In the lab, LuBO3 (R-3c) shows a volume of 11.31 Å³/atom (diffraction).
Q: What does r2SCANh give for monoclinic LuBO3 (space group P2_1/m)?
A: The volume per atom is 10.7 Å³ per atom.

Task: estimate the r2SCAN+rVV10 result for orthorhombic K2CoO2 (space group Cmcm).
Answer: net magnetic moment μ 0.00 μB/atom

Task: estimate the r2SCAN+D4 result for orthorhombic SbTeF (space group Amm2).
Answer: heat of formation -1.05 eV atom⁻¹

Q: What does r2SCAN give for Be4Te3Se (space group P-4m2)?
A: The volume per atom is 21.2 Å³ per atom.

Q: What does PBEsol give for rhombohedral Ba2PbTeO6 (space group R-3)?
A: The computed minimum direct energy gap is 2.63 eV.

Q: What does PBE give for orthorhombic Gd2ReB6 (space group Pmma)?
A: The volume per atom is 11.0 Å³ per atom.

Task: estimate the r2SCAN result for rhombohedral LuSc3FeCo3 (space group R-3m).
Answer: volume per atom 16.4 Å³ per atom

Q: What does r2SCAN+U give for tetragonal ZnCo4O5 (space group I-4)?
A: The maximum altermagnetic splitting ΔE_max is 0.14 eV, the avg. altermagnetic splitting ΔE_avg is 0.022 eV and the energy gain of the most stable altermagnetic configuration over the lowest non-altermagnetic one is 0.2 meV per magnetic atom.

Task: estimate the HSE06 result for orthorhombic BaAl2Se2S2 (space group Fddd).
Answer: heat of formation -1.57 eV atom⁻¹

In the lab, BiCuS2 (Pnma) shows a formation enthalpy of -138.2 kJ/mol (298 K, EMF).
Q: What does r2SCAN give for rhombohedral BiCuS2 (space group R-3m)?
A: The heat of formation is -0.22 eV atom⁻¹.

Q: What does r2SCAN give for Rh3Pd3Sn2Ge (space group P-62m)?
A: The G is 40 GPa and the Young's modulus is 112 GPa.

Q: What does r2SCAN give for Ba9Pd (space group Immm)?
A: The max. atomic moment is 0.23 μ_B, the volume magnetization μ_0M is 0.02 T, the magnitude of the spin polarization at the Fermi level is 11 % and the magnetic energy difference ΔE = E_other − E_FM (lowest-energy other order) is 348 meV per magnetic atom.